Calculations on zincblende boron phosphide in F-43m, #216 with B3LYP yield a calculated E_gap of 2.77 eV. When it is measured, the band gap is 2.0 eV (298 K).
With HSE, we obtain for the (001) surface of cassiterite (tin dioxide) (8.1 Å thick film) a calculated E_gap of 1.92 eV. In experiments on bulk SnO2 (P42/mnm), the band gap is 3.6 eV (300 K, optical).
Calculations on cubic silicon (Si) in Ia-3, #206 with GGA-PBE yield a calculated E_gap of 0.00 eV. As measured, it has a band gap of 0.03 eV (far-infrared transmission).
Calculations on BaSrTi2O6 in R3m with HSE yield a calculated E_gap of 3.82 eV. Measurements on Ba0.5Sr0.5TiO3 (alloy, Pm-3m) find an optical gap of 3.05 eV (film, spin-coated at 5500 rpm on Si(100), annealed 850 C, reflectance Tauc plot).
Calculations on monoclinic HfNiGeSi (010) in P2_1/m, #11 (3.7 Å thick film) with LDA yield a calculated E_gap of 0.00 eV.
With HSE06@PBE, we obtain for beta-germanium nitride a calculated E_gap of 3.60 eV.
With r²SCAN, we obtain for In4AsSb2P in Pm a calculated E_gap of 0.00 eV.
With HSE06@PBE, we obtain for the (010) surface of orthorhombic tantalum pentoxide (Ta2O5) in Cmmm, #65 (6.5 Å thick film) a calculated E_gap of 3.79 eV. As measured, bulk Ta2O5 (phase not stated) has a band gap of 4.2 eV (300 K).
With vdW-DF-C09, we obtain for a film with its surfaces parallel to the (10-10) planes of zirconium nitride (ZrN) (≈8 Å thick, Zr → Hf substitution at the outermost Zr sites) a calculated E_gap of 0.00 eV.
Calculations on a (100) film of TaNb (about 10 Å thick ({100} on the underlying cubic axes)) with PBE+rVV10L yield a calculated E_gap of 0.00 eV.
Calculations on monoclinic YInGa2Al2N6 in Cm, #8 with HSEsol yield a calculated E_gap of 2.72 eV.
Calculations on tetragonal ordered PbS0.8Se0.2 (100) in I4/mmm, #139 (4.2 Å thick film) with HSE yield a calculated E_gap of 2.33 eV.
With r²SCAN, we obtain for tetragonal ordered Sc0.5In0.5N (110) in P4/mmm, #123 (4.6 Å thick film) a calculated E_gap of 0.30 eV.
Calculations on the (0001) surface of Pt2Si3 in P63/mmc (6.0 Å film) with GGA-PBEsol yield a calculated E_gap of 0.00 eV.
Calculations on rhombohedral Ga2AlB2P5 (11-20) in R3m, #160 (3.6 Å thick film) with GGA-PBE yield a calculated E_gap of 1.38 eV.
Calculations on rhombohedral ordered ZnSe0.5Te0.5 (11-20) in R3m, #160 (6.3 Å thick film) with HSE06@PBE yield a calculated E_gap of 2.54 eV. Experiment gives bulk ZnSe0.5Te0.5 (alloy, F-43m) a band gap of 2.3 eV.
Calculations on Ruddlesden-Popper Ba2RuO4 with SCAN yield a calculated E_gap of 0.00 eV.
Calculations on monoclinic Pd-Ni compound PdNi3 (010) in P2_1/m, #11 (3.6 Å thick film) with GGA-PBEsol yield a calculated E_gap of 0.00 eV.
Calculations on HgZn3S2Se2 in P1 with HSE06@PBE yield a calculated E_gap of 1.67 eV.
With GGA-PBE, we obtain for tetragonal Hf2TiSiO8 in I-4m2, #119 a calculated E_gap of 3.67 eV.
With HSEsol, we obtain for orthorhombic PdTeS in Pca2_1, #29 a calculated E_gap of 0.00 eV.
Calculations on the (100) surface of tetragonal magnesium lead oxide (MgPbO2) in P4/nmm, #129 (4.0 Å thick film) with GGA-PBEsol yield a calculated E_gap of 1.85 eV.
With r2SCAN+rVV10, we obtain for B2 ScAg (110) (9.6 Å thick film) a calculated E_gap of 0.00 eV.
With HSEsol, we obtain for an atomically thin sheet of monoclinic In3GaSe3S in Cm, #8 (1 monolayer) a calculated E_gap of 2.50 eV.